{"formula": "Si₂CGe", "sg": "Pmm2, orthorhombic", "xc": "GGA-PBEsol", "D(E) averaged from about 0.2 eV below to about 0.2 eV above EF [states/eV per atom]": 0.161, "⟨vF⟩ [10⁵ m/s]": 5.218}
{"formula": "VMoSi₂", "sg": "Pmmm, orthorhombic", "xc": "LDA", "D(E) averaged from about 0.2 eV below to about 0.2 eV above EF [states/eV per atom]": 0.691, "⟨vF⟩ [10⁵ m/s]": 4.897}
{"formula": "YScIr₄", "sg": "F-43m, cubic", "xc": "GGA-PBEsol", "D(E) averaged from about 0.2 eV below to about 0.2 eV above EF [states/eV per atom]": 0.638}
{"formula": "WCrN₂", "sg": "P-3m1, trigonal", "case": "same cell size and shape as WMoN₂", "xc": "GGA-PBE", "D(E) averaged from about 0.2 eV below to about 0.2 eV above EF [states/eV per atom]": 0.719, "⟨vF⟩ [10⁵ m/s]": 3.241, "spin polarisation near the Fermi level [%]": 45.32, "largest single-site spin moment (m_max) [Bohr magnetons]": 1.357}
{"formula": "niobium (Nb)", "case": "(001) in-plane biaxial strain of -1%", "xc": "WC", "D(E) averaged from about 0.2 eV below to about 0.2 eV above EF [states/eV per atom]": 1.477, "⟨vF⟩ [10⁵ m/s]": 5.727}
{"formula": "δ′-dititanium nitride", "sg": "I4₁/amd, tetragonal", "case": "(100) in-plane biaxial strain of -0.5%", "xc": "GGA-PBE", "D(E) averaged from about 0.2 eV below to about 0.2 eV above EF [states/eV per atom]": 0.431, "strain-induced change in total energy [meV atom⁻¹]": 0.744, "average in-plane normal stress (+ tensile, − compressive) [GPa]": -1.810}
{"formula": "TiTa2Nb2N5", "sg": "R3m", "xc": "r²SCAN", "D(E) averaged from about 0.2 eV below to about 0.2 eV above EF [states/eV per atom]": 0.433}
{"formula": "nickel (Ni)", "expt.": "ordered moment = 0.6 μB (for Ni, reduced to saturation at 0 K)", "xc": "PBE+SOC", "D(E) averaged from about 0.2 eV below to about 0.2 eV above EF [states/eV per atom]": 1.591, "⟨vF⟩ [10⁵ m/s]": 2.929, "largest single-site spin moment (m_max) [Bohr magnetons]": 0.671}
{"formula": "W₃Pt", "sg": "Pm-3m, cubic", "case": "same cell size and shape as Fe₃Pt", "xc": "r²SCAN", "D(E) averaged from about 0.2 eV below to about 0.2 eV above EF [states/eV per atom]": 0.546, "⟨vF⟩ [10⁵ m/s]": 8.623}
{"formula": "Ti₃V₂CN₄", "sg": "R3m, rhombohedral", "xc": "GGA-PBEsol", "D(E) averaged from about 0.2 eV below to about 0.2 eV above EF [states/eV per atom]": 0.484}
{"formula": "tantalum nitride (TaN)", "sg": "F-43m, cubic", "case": "same cell size and shape as HfN", "xc": "LDA", "D(E) averaged from about 0.2 eV below to about 0.2 eV above EF [states/eV per atom]": 0.707, "⟨vF⟩ [10⁵ m/s]": 3.674}
{"formula": "LuIn₂Ga", "sg": "P4/mmm, tetragonal", "xc": "GGA-PBE", "D(E) averaged from about 0.2 eV below to about 0.2 eV above EF [states/eV per atom]": 0.409, "⟨vF⟩ [10⁵ m/s]": 7.434}
{"formula": "TaNbC₂", "sg": "P3m1, trigonal", "case": "same cell size and shape as TaNbN₂", "xc": "LDA", "D(E) averaged from about 0.2 eV below to about 0.2 eV above EF [states/eV per atom]": 0.627}
{"formula": "CoAuSi4", "sg": "R-3m", "xc": "vdW-DF", "D(E) averaged from about 0.2 eV below to about 0.2 eV above EF [states/eV per atom]": 0.345}
{"formula": "HfLu", "sg": "P-6m2", "case": "on the lattice of HfZr", "xc": "LAK", "D(E) averaged from about 0.2 eV below to about 0.2 eV above EF [states/eV per atom]": 1.058, "⟨vF⟩ [10⁵ m/s]": 3.156}
{"formula": "NiCu₂Al", "sg": "F-43m, cubic", "xc": "r²SCAN", "D(E) averaged from about 0.2 eV below to about 0.2 eV above EF [states/eV per atom]": 0.386, "⟨vF⟩ [10⁵ m/s]": 8.376}